First-principles data

barium disulfide in I4/mcm, No. 140; vdW-DF2; cell volume per atom 29.6 Å³ per atom [measured: BaS2 (C2/c): volume 29.04 Å³/atom (diffraction)]
Ta4W in R-3m, No. 166, [11-20] axis strained uniaxially by -4.5%; r2SCAN; cell volume per atom 17.4 Å³ per atom
Sc3NiCu2 in Cmmm, No. 65, (001) biaxial strain, ε = -3%; r²SCAN+rVV10; cell volume per atom 15.8 Å³ per atom
MoN2 in P-6m2; r2SCAN; cell volume per atom 9.5 Å³ per atom
CaSnSeO6 in P312, No. 149; SevenNet-l3i5 (machine-learned potential); cell volume per atom 13.2 Å³ per atom
ordered Zr0.25Ti0.75Si in Cm, No. 8; SG4; cell volume per atom 15.3 Å³ per atom
Na2AlH5 in P4/mmm, No. 123; PBEsol; cell volume per atom 12.1 Å³ per atom
GaAlNP in P3m1, No. 156, [11-20] axis strained uniaxially by -1.5%; SOGGA11; cell volume per atom 15.0 Å³ per atom
VCoAs in P4/nmm; r2SCAN; cell volume per atom 13.0 Å³ per atom
Si3C in Pmn21, -1.5% biaxial strain in the (100) plane; GFN1-xTB (tight binding); cell volume per atom 15.8 Å³ per atom
D022 vanadium trialuminide; MACE-MPA-0 (machine-learned potential); cell volume per atom 14.2 Å³ per atom
NiCuAg2 in C2/m; HSE06 (remark: doubtful: the cell isn't fully relaxed); cell volume per atom 15.1 Å³ per atom